DFT results

r2SCAN run on Eu1 In2 Pb1 [P4/mmm, tetragonal] finished: formation energy = -0.5 eV/atom
r2SCAN run on B2 Eu1 H11 N1 [Pnma, orthorhombic] finished: formation energy = -0.4 eV/atom
r2SCAN run on Al1 As3 Ca2 Pt7 [I-4m2, tetragonal] finished: formation energy = -0.9 eV/atom
r2SCAN run on BeIn2S4 [I-42m] finished: formation energy = -0.9 eV/atom
r2SCAN+U run on Cs3U2Ge2O11 [P21/c] finished: formation energy = -2.6 eV/atom
r2SCAN run on Au1 Pd1 Pt1 Y1 [Pmmm, orthorhombic] finished: formation energy = -0.9 eV/atom
r2SCAN run on Ti3CrIn2C2 [P3m1] finished: formation energy = -0.6 eV/atom
r2SCAN+rVV10 run on C10H10O6 [P-1, triclinic] finished: formation energy = -0.5 eV/atom
r2SCAN run on Mg1 Rh5 Sc2 Si2 [P4/mbm, tetragonal] finished: formation energy = -1.0 eV/atom
r2SCAN run on Y2TiRuSi2 [P-4m2] finished: formation energy = -0.8 eV/atom
r2SCAN+rVV10 run on Cs2NpSe4 [I4/mmm] finished: formation energy = -1.3 eV/atom
r2SCAN run on Ca1 Sn2 [Cmmm, orthorhombic] finished: formation energy = -0.4 eV/atom
r2SCAN+rVV10 run on C15H11FO [Cc, monoclinic] finished: formation energy = -0.1 eV/atom
r2SCAN+rVV10 run on C11H11N5O7 [Cc, monoclinic] finished: formation energy = -0.2 eV/atom
r2SCAN run on Pu2O3 [Ia-3] finished: formation energy = -3.4 eV/atom [observed: Pu2O3 (P-3m1): formation enthalpy -1656 kJ/mol (298 K, assessed from high-temperature oxygen equilibrium measurements)]
r2SCAN run on Rh2 Ru1 Ti3 [P4/mmm, tetragonal] finished: formation energy = -0.8 eV/atom
r2SCAN+U run on Cl6 In1 K1 U1 [P-31c, trigonal] finished: formation energy = -1.9 eV/atom
r2SCAN+rVV10 run on MnTiS4 [P2/m] finished: formation energy = -1.1 eV/atom
r2SCAN run on Co1 Ir1 Ru1 W1 [Pmmm, orthorhombic] finished: formation energy = -0.1 eV/atom
r2SCAN run on NiAu3Zn6 [P21/m] finished: formation energy = -0.2 eV/atom
r2SCAN run on Bi1 La5 Ni2 [I4/mcm, tetragonal] finished: formation energy = -0.5 eV/atom
r2SCAN run on CrFe14Zn [Cmmm] finished: formation energy = 0.0 eV/atom
r2SCAN run on La1 Mg1 Ni1 Si2 [I-4m2, tetragonal] finished: formation energy = -0.6 eV/atom
r2SCAN+rVV10 run on Br2 I1 Rh1 [C2/m, monoclinic] finished: formation energy = -0.5 eV/atom